Calculated properties

According to r2SCAN+rVV10, LiY3MgAs4 [R3m] has a mean atomic volume of 22.7 A^3/atom. According to r2SCAN+U, Fe5O6 [P21/c] has a shear modulus G of 56 GPa and an E of 152 GPa. According to r2SCAN, MnCoSi [P63/mmc] (without spin polarization) has a calculated band gap of 0.00 eV. At the r2SCAN+rVV10 level, Na2SbAsSeS3 [P1] shows a density ρ of 3.55 g/cm³, an E_hull (compound itself excluded from the hull) of 13 meV atom⁻¹ and a cohesive energy Ec of 3.25 eV/atom. According to PBEsol, harmonic, NaF [Pm-3m] has a softest optical mode frequency at q = 0 in GGA-PBEsol (negative if unstable) of 169 1/cm, a PBEsol maximum zone-center phonon frequency without the nonanalytic term of 169 1/cm, a lowest phonon frequency at cell-doubling q-points (PBEsol, negative if imaginary) of 28 1/cm, a PBEsol frequency of the most unstable phonon mode (negative, or 0 if no mode is unstable) of 0 1/cm, an ω_max (PBEsol phonons) of 380 1/cm and a mean vibrational frequency calculated with the PBEsol functional of 195 1/cm. Experimentally, NaF (Fm-3m) has a highest zone-centre phonon of 250.5 cm⁻¹. At the r2SCAN+rVV10 level, LiAuGa2Te4 [I-4] shows a shear modulus G of 17 GPa and an E of 46 GPa. At the B3LYP level, Hg3AlSn2F9 [C2/m] (remark: without LO-TO splitting) shows a top zone-centre optical mode of 553 1/cm. At the HSE06 level, ZnIn2GeN4 [I-4] (carriers: holes) shows a HSE06 hole effective mass along the lightest direction of 0.94 mₑ, a HSE06 hole effective mass along the heaviest direction of 0.94 mₑ, an assured m*_DOS,h (HSE06) of 1.77 mₑ, a valence-band Nv*K* at the HSE06 level of 2.6, an assured p-type complexity factor at the HSE06 level of 2.6 and a smallest HSE06-calculated vertical energy distance from the hole band to the next band near the VB edge of 0.01 eV. According to r2SCAN, BaLa2Mn4As4O2 [I4/mmm] has a density ρ of 5.94 g/cm³, an E_hull (compound itself excluded from the hull) of 0 meV atom⁻¹ and a cohesive energy Ec of 4.81 eV/atom. According to r2SCAN+rVV10, MgBiSb2 [R-3m] has a calculated band gap of 0.00 eV. According to r2SCAN, K2S2O6 [P321] has a shear modulus G of 10 GPa and an E of 24 GPa. According to PBEsol, Zr2MoN2 [P4/nmm] has a mean atomic volume of 12.6 A^3/atom.